Computed values

Compound  Symmetry  Case  Functional  Remark  Result  experiment
skutterudite LaRu4Sb12  -  -  HSE  -  lattice constant a 9.271 Å  a = 9.27 Å (filled skutterudite)
α-Al2O3  R-3c  -  BEEF-vdW  -  volume 8.8 Å³/atom  volume 8.47 Å³/atom (diffraction)
terbium tetraboride  P4/mbm, no. 127  -  revTPSS  -  formation energy -0.65 eV/atom  -
cobalt tantalate  P4_2/mnm, no. 136  -  PBE+D3  D3 may have made this false; of the electrons alone, at long wavelengths  refractive index 2.59; birefringence 0.0798  -
Pb3 Y5  P6_3/mcm, no. 193  -  SCAN  -  formation energy -0.84 eV/atom  formation enthalpy -518.4 kJ/mol (high-temperature direct synthesis calorimetry)
monoclinic zinc diarsenide  -  -  RPBE  -  formation energy -0.14 eV/atom  formation enthalpy -41.8 kJ/mol (single crystal, 298.15 K)
LiCAF  P-31c, no. 163  -  revPBE+D3  -  elastic constant C33 101 GPa; elastic constant C44 48.0 GPa; elastic constant C66 36.7 GPa  -
Eu2ZnGe2OS6  P-421m  -  r2SCAN+rVV10  -  cohesive energy 4.43 eV per atom  -
hcp rhenium  -  -  B3LYP  -  Debye temperature 391 K  Debye temperature 416 K (low temperature)
TeCl4  C2/c  -  BEEF-vdW  -  lattice constant a 17.618 Å; lattice constant b 10.779 Å; lattice constant c 15.730 Å; cell angle β 116.84 degrees  -
matlockite-type strontium fluorochloride  P4/nmm, no. 129  -  B3LYP  -  elastic constant C33 61.7 GPa; elastic constant C44 24.4 GPa; elastic constant C66 25.8 GPa  C33 76.8 GPa (ultrasonic and Brillouin scattering), C44 28.7 GPa (ultrasonic and Brillouin scattering), C66 31.5 GPa (ultrasonic and Brillouin scattering)
A15 Cr3Ga  Pm-3n  -  revTPSS  -  spin moment of Cr 0.00 μB  -
NaOsO3  Pnma  -  LAK  -  lattice constant a 5.411 Å; lattice constant b 7.596 Å; lattice constant c 5.336 Å  a = 5.338, b = 5.383, c = 7.582 Å (orthorhombic perovskite, single crystal, Pbnm setting, single-crystal XRD, on the paper's own axes)
BaZnOS  Cmcm  -  HSE06+D3  -  theoretical band gap 3.31 eV  band gap 3.9 eV (powder, diffuse reflectance)
Ca4LaO(BO3)3  Cm  -  PBE0  -  theoretical band gap 6.75 eV  -
austenitic Ni2MnGa  -  -  r2SCAN+rVV10  -  volume 11.9 Å³/atom  -
kagome Fe3Sn2  R-3m  -  rVV10  -  magnetic moment 1.22 μB/atom  net moment 1.26 μB/atom (roughly, at 5 K, by magnetometry, on a single crystal)
RbSb  P212121  -  AM05  -  formation energy -0.40 eV/atom  formation enthalpy -100 kJ/mol (298.15 K, National Bureau of Standards selected value)
Ag2 I4 Mo1 O14  C2/c, no. 15  on the r2SCAN structure  DD-RSH-CAM with spin-orbit coupling  -  theoretical least direct gap 4.51 eV  -
rubidium tetrachloroaurate  C2/c, no. 15  -  MS2  -  lattice constant a 12.450 Å; lattice constant b 5.928 Å; lattice constant c 10.048 Å; cell angle β 101.36 degrees  b = 5.902 Å (crystal structure determination, on the paper's own axes)
NaSb  P21/c  -  HSEsol  -  formation energy -0.39 eV/atom  formation enthalpy -15.8 kcal/mol, or -0.343 eV/atom (monoclinic, 298 K)
Br1 Cs1 I2 Pb1  Pnma, no. 62  -  r2SCAN+D4  -  lattice constant a 8.994 Å; lattice constant b 11.646 Å; lattice constant c 8.636 Å  -
NdScO3  Pnma  -  HSE  4f levels left out  theoretical least direct gap 6.17 eV  NdScO3 (Pnma): band gap 5.52 eV (film, ellipsometry)
pyrite-type PtSb2  Pa-3  -  HSEsol  -  volume 22.0 Å³/atom  volume 22.28 Å³/atom (diffraction)
cubic europium titanate  -  -  BEEF-vdW  -  isotropic shear modulus 101 GPa; isotropic Young's modulus 253 GPa; isotropic Poisson's ratio 0.254; elastic constant C11 312 GPa; elastic constant C12 101 GPa; elastic constant C13 101 GPa  Young's modulus 280 GPa (from the resonant ultrasound elastic moduli of Li et al.), C11 307.2 GPa (cubic perovskite, single crystal, 288 K, resonant ultrasound spectroscopy), C12 107.1 GPa (at 288 K, by resonant ultrasound spectroscopy, on a single crystal)
half-Heusler ZrCoSb  -  -  BEEF-vdW  -  isotropic shear modulus 76.6 GPa; isotropic Young's modulus 192 GPa; isotropic Poisson's ratio 0.256; elastic constant C11 259 GPa; elastic constant C12 68.1 GPa; elastic constant C13 68.1 GPa  Young's modulus 207 GPa (half-Heusler, polycrystal, PEM)
As1 Ce1 Rh1  Pnma, no. 62  -  r²SCAN  -  bulk modulus 110 GPa  bulk modulus 70 GPa (250 K, synchrotron powder XRD in a diamond anvil cell to 2.5 GPa)
P2 S8 Zn3  P-4n2, no. 118  -  B3LYP  -  theoretical band gap 3.68 eV  band gap 3.12 eV (optical)
ferroelectric tin thiohypodiphosphate  -  -  optB86b-vdW  -  formation energy -0.41 eV/atom  -
As1 Rb3 S11 Ta2  Cc, no. 9  -  GGA-PBE  -  theoretical least direct gap 1.94 eV  optical gap 2.21 eV (powder, electronic absorption spectroscopy)
A15 trimolybdenum silicide  -  -  r2SCANh  -  bulk modulus 278 GPa  -
chromite (FeCr2O4)  -  -  optB88-vdW  -  formation energy -1.95 eV/atom  formation enthalpy -1444.7 kJ/mol (chromite, 298 K)